First-principles data

formula	symmetry	case	method	remark	mean atomic volume [A^3/atom]	experiment
K2SrTa2O7	I4/mmm	-1% uniaxial strain along [110]	GGA-PBEsol	-	14.2	unstrained K2SrTa2O7 (I4/mmm): volume = 14.42 Å³/atom (diffraction)
tetragonal ordered Zr0.5Ti0.5SiSe	P4mm	-	revTPSS	-	17.1	-
trigonal Be1 Cd1 Pb2 Te4	P3m1	-	r2SCAN+rVV10	-	35.8	-
monoclinic F8 I1 O2 Sb1	P2_1/c	8 GPa	r2SCAN+D3(BJ)-ATM	-	11.1	F8 I1 O2 Sb1 (P21/c) at ambient pressure: volume = 14.60 Å³/atom (diffraction)
tetragonal Ir5 Pd1	P4/mmm	-	r²SCAN	-	14.3	-
β-oxygen (O)	-	-1% (0001) biaxial strain	SevenNet-0+D3(BJ) (machine-learned potential)	doubtful: it relaxed to a cell whose proportions differ from the given one's by over 8%	19.0	-
trigonal C8 Nb3 Si5	P3m1	9 GPa	PET-OMat-S (machine-learned potential)	-	11.5	-
Rh	Fm-3m	-2% biaxial strain in the (110) plane	HISS	-	13.1	unstrained Rh (Fm-3m): volume = 13.75 Å³/atom (diffraction)
monoclinic As2 Ca3 La3 P1 S3	Cm	-	r²SCAN	-	26.6	-
TiW2Se4Te2	P3m1	-	rVV10	-	23.8	-
orthorhombic Fe7 Pt1	Pmmm	-	HSE	-	12.9	-
W2VSe4Te2	P3m1	-	rVV10	-	23.4	-
tetragonal Co2 Pd1 Pt1	P4/mmm	+0.5% [001] uniaxial strain	EAM (force field)	-	13.0	-
hexagonal Ta2 Ti1	P6_3/mmc	-	r2SCAN+rVV10	-	18.5	-
orthorhombic Sn1 Te1	Pnma	-	rev-vdW-DF2	-	32.1	Sn1 Te1 (Fm-3m): volume = 31.11 Å³/atom (diffraction)
monoclinic Ge2 Nb1 Si2 Ti1	C2	-0.8% [010] uniaxial strain	optB88-vdW	-	15.7	-